Simulation summary

MoIr2Zn (space group No. 123)
functional: rMS-RPBEl
mean atomic volume: 14.2 Å^3/atom

ordered In0.5Ga0.5P0.5Sb0.5 (space group No. 25)
functional: HSE12s
mean atomic volume: 27.0 Å^3/atom

RuNi3Ge2 (space group No. 99)
functional: PBEsol
mean atomic volume: 12.4 Å^3/atom

CdSnGe2P4 (space group I-4)
functional: PBEsol
mean atomic volume: 22.5 Å^3/atom

MnZnSe2 (space group R-3m)
functional: MACE-MPA-0 (machine-learned potential)
remark: not the ground state
mean atomic volume: 19.9 Å^3/atom

Ag4S3 (space group No. 141)
functional: r2SCAN
mean atomic volume: 24.3 Å^3/atom

CuPt-type In0.5Al0.5P, at 3 GPa
functional: BEEF-vdW
mean atomic volume: 22.7 Å^3/atom

ordered CsVTe0.5S0.5Se2 (space group No. 1)
functional: r2SCAN
mean atomic volume: 32.3 Å^3/atom

InAl5PAs5 (space group Pmm2), at 2 GPa
functional: PBEsol
mean atomic volume: 22.7 Å^3/atom

ordered Na0.8Li0.2I (space group No. 71)
functional: PET-OMat-S (machine-learned potential)
mean atomic volume: 33.4 Å^3/atom

NiAl4Si (space group P4/mmm)
functional: r2SCAN
mean atomic volume: 16.3 Å^3/atom

HfPtPdCu (space group I-4m2)
functional: r2SCAN
mean atomic volume: 15.4 Å^3/atom

V2Zn2C (space group No. 166)
functional: r²SCAN+D3(BJ)-ATM
mean atomic volume: 12.2 Å^3/atom

MgHfPtZn (space group No. 216)
functional: LDA
mean atomic volume: 16.0 Å^3/atom

Sc2AuIn (space group No. 123), at 0.5 GPa
functional: PET-OMat-S (machine-learned potential)
mean atomic volume: 21.2 Å^3/atom

Ca3MgO4 (space group No. 65), uniaxial strain ∥ [001]: -0.8%
functional: MACE-MPA-0+D3(BJ) (machine-learned potential)
mean atomic volume: 12.6 Å^3/atom

FeS (space group No. 129)
functional: r²SCAN+D3(BJ)
mean atomic volume: 15.7 Å^3/atom
expt.: volume 16.98 Å³/atom (diffraction)

HgGaSSe (space group No. 160)
functional: HSE06+D3(BJ)
mean atomic volume: 23.0 Å^3/atom

α-GeTe (space group No. 160)
functional: PET-OMAD-S (machine-learned potential)
mean atomic volume: 26.1 Å^3/atom
expt.: GeTe (Fm-3m): volume 27.16 Å³/atom (diffraction)

Sc2Al3AgSe8 (space group No. 44)
functional: PET-MAD-S 1.6 (machine-learned potential)
mean atomic volume: 23.2 Å^3/atom

VRu2Hg (space group No. 225), at 10 GPa
functional: HISS+SOC
mean atomic volume: 14.0 Å^3/atom

NiCu2 (space group I4/mmm)
functional: HSEsol
mean atomic volume: 10.9 Å^3/atom

Pd2Al (space group Cmc21)
functional: PBEsol
mean atomic volume: 14.7 Å^3/atom

CaTiO3 (space group Imma)
functional: PBEsol
mean atomic volume: 11.1 Å^3/atom
expt.: CaTiO3 (Pnma): volume 11.17 Å³/atom (diffraction)

ordered Si0.5Sn0.25Ge0.25 (space group No. 9)
functional: r2SCAN
mean atomic volume: 24.0 Å^3/atom

Cs2O (space group Fm-3m)
functional: PBEsol
mean atomic volume: 29.6 Å^3/atom
expt.: Cs2O (R-3m): volume 33.10 Å³/atom (diffraction)

K3Bi3Te2SSe3 (space group No. 8)
functional: r2SCAN
mean atomic volume: 32.2 Å^3/atom

TiY3N4 (space group No. 6)
functional: LDA
mean atomic volume: 14.9 Å^3/atom

ordered AuPSe1.5S0.5 (space group No. 1)
functional: HSE06+D3(BJ)
mean atomic volume: 21.7 Å^3/atom

Hf4N (space group No. 221), uniaxial strain ∥ [001]: -2.25%
functional: PBEsol
mean atomic volume: 17.5 Å^3/atom

PbF4 (space group No. 139), under biaxial strain of +1.5% in the (001) plane
functional: LDA
mean atomic volume: 13.5 Å^3/atom
expt.: unstrained PbF4 (I4/mmm): volume 14.48 Å³/atom (diffraction)

Zn2HgO3 (space group No. 166)
functional: PBEsol
mean atomic volume: 11.9 Å^3/atom